Calculated properties

PET-OMAD-S (machine-learned potential) predicts that BeZnTe2 [R3m] (under biaxial strain of +1.5% in the (0001) plane) has an isotropic average of the lattice thermal conductivity tensor at 300 K of 20.36 W m⁻¹ K⁻¹, a 300 K lattice thermal conductivity (LTC) transverse to the c axis of 21.37 W m⁻¹ K⁻¹, a lattice contribution to the c-axis thermal conductivity at 300 K of 18.32 W m⁻¹ K⁻¹ and a mean phonon thermal conductivity κph at 300 K, excluding phonon-isotope scattering of 21.77 W m⁻¹ K⁻¹.

PET-OMat-S (machine-learned potential) gives Cs2S [Fm-3m] an isotropic average of the lattice thermal conductivity tensor at 300 K of 1.144 W m⁻¹ K⁻¹ and a mean phonon thermal conductivity κph at 300 K, excluding phonon-isotope scattering of 1.144 W m⁻¹ K⁻¹.

PET-MAD-S 1.6+D3(BJ) (machine-learned potential) gives ordered Hf0.5Zr0.5O2 [Pmmn] an isotropic average of the lattice thermal conductivity tensor at 300 K of 3.644 W m⁻¹ K⁻¹ and a mean phonon thermal conductivity κph at 300 K, excluding phonon-isotope scattering of 3.649 W m⁻¹ K⁻¹.

PBEsol predicts that AlSb [F-43m] has an isotropic average of the lattice thermal conductivity tensor at 300 K of 41.29 W m⁻¹ K⁻¹ and a mean phonon thermal conductivity κph at 300 K, excluding phonon-isotope scattering of 42.22 W m⁻¹ K⁻¹. In the lab, it shows a thermal conductivity of 0.6 W/(cm K) (298 K, lattice part).

PET-MAD-S 1.6 (machine-learned potential) predicts that chalcopyrite AgGaSe2 has an isotropic average of the lattice thermal conductivity tensor at 300 K of 0.982 W m⁻¹ K⁻¹, a 300 K lattice thermal conductivity (LTC) transverse to the c axis of 1.020 W m⁻¹ K⁻¹, a lattice contribution to the c-axis thermal conductivity at 300 K of 0.907 W m⁻¹ K⁻¹ and a mean phonon thermal conductivity κph at 300 K, excluding phonon-isotope scattering of 0.988 W m⁻¹ K⁻¹. Measurements on it find a thermal conductivity of 1.1 W/(m K) (295 K, earlier value), a thermal conductivity of 1.1 W/(m K) (single crystal, in the basal plane) and a thermal conductivity of 1 W/(m K) (single crystal, along c).

r²SCAN+D3(BJ) predicts that ordered Hf0.5Zr0.5S2 [P-3m1] (SL with (m, n) = (1, 1)) has an isotropic average of the lattice thermal conductivity tensor at 300 K of 11.57 W m⁻¹ K⁻¹, a 300 K lattice thermal conductivity (LTC) transverse to the c axis of 16.60 W m⁻¹ K⁻¹ and a mean phonon thermal conductivity κph at 300 K, excluding phonon-isotope scattering of 11.73 W m⁻¹ K⁻¹.

PET-OMat-S (machine-learned potential) predicts that SnSi3 [P3m1] (-2% uniaxial strain along [0001]) has an isotropic average of the lattice thermal conductivity tensor at 300 K of 39.27 W m⁻¹ K⁻¹, a 300 K lattice thermal conductivity (LTC) transverse to the c axis of 45.58 W m⁻¹ K⁻¹, a lattice contribution to the c-axis thermal conductivity at 300 K of 26.66 W m⁻¹ K⁻¹ and a mean phonon thermal conductivity κph at 300 K, excluding phonon-isotope scattering of 43.35 W m⁻¹ K⁻¹.

PET-OMAD-S (machine-learned potential) gives theta-Al2O3 an isotropic average of the lattice thermal conductivity tensor at 300 K of 34.67 W m⁻¹ K⁻¹ and a mean phonon thermal conductivity κph at 300 K, excluding phonon-isotope scattering of 34.73 W m⁻¹ K⁻¹. When Al2O3 (α, R-3c) is measured, the thermal conductivity is 30 W/(m K) (298 K).

PET-MAD-S 1.6 (machine-learned potential) gives Al6P3AsSb2 [P3m1] (+1% [0001] uniaxial strain) an isotropic average of the lattice thermal conductivity tensor at 300 K of 25.23 W m⁻¹ K⁻¹, a 300 K lattice thermal conductivity (LTC) transverse to the c axis of 32.09 W m⁻¹ K⁻¹, a lattice contribution to the c-axis thermal conductivity at 300 K of 11.51 W m⁻¹ K⁻¹ and a mean phonon thermal conductivity κph at 300 K, excluding phonon-isotope scattering of 25.43 W m⁻¹ K⁻¹.

PET-MAD-S 1.6 (machine-learned potential) predicts that defect chalcopyrite CdIn2Te4 (at a pressure of 2 GPa) has an isotropic average of the lattice thermal conductivity tensor at 300 K of 2.794 W m⁻¹ K⁻¹, a 300 K lattice thermal conductivity (LTC) transverse to the c axis of 2.754 W m⁻¹ K⁻¹, a lattice contribution to the c-axis thermal conductivity at 300 K of 2.873 W m⁻¹ K⁻¹ and a mean phonon thermal conductivity κph at 300 K, excluding phonon-isotope scattering of 2.829 W m⁻¹ K⁻¹. In the lab, CdIn2Te4 (I-4) at ambient pressure shows a thermal conductivity of 1.2 W/(m K) (300 K).

r2SCAN gives ZrO2 [P42/nmc] an isotropic average of the lattice thermal conductivity tensor at 300 K of 5.414 W m⁻¹ K⁻¹, a 300 K lattice thermal conductivity (LTC) transverse to the c axis of 5.981 W m⁻¹ K⁻¹, a lattice contribution to the c-axis thermal conductivity at 300 K of 4.278 W m⁻¹ K⁻¹ and a mean phonon thermal conductivity κph at 300 K, excluding phonon-isotope scattering of 5.432 W m⁻¹ K⁻¹. Experiment gives it a thermal conductivity of 3 W/(m K) (tetragonal (Y-TZP), ceramic, yttria-stabilised) and a thermal conductivity of 2.3 W/(m K) (TZP ceramic).

PBEsol gives MgBeSe2 [Pmc2_1] an isotropic average of the lattice thermal conductivity tensor at 300 K of 15.89 W m⁻¹ K⁻¹ and a mean phonon thermal conductivity κph at 300 K, excluding phonon-isotope scattering of 17.26 W m⁻¹ K⁻¹.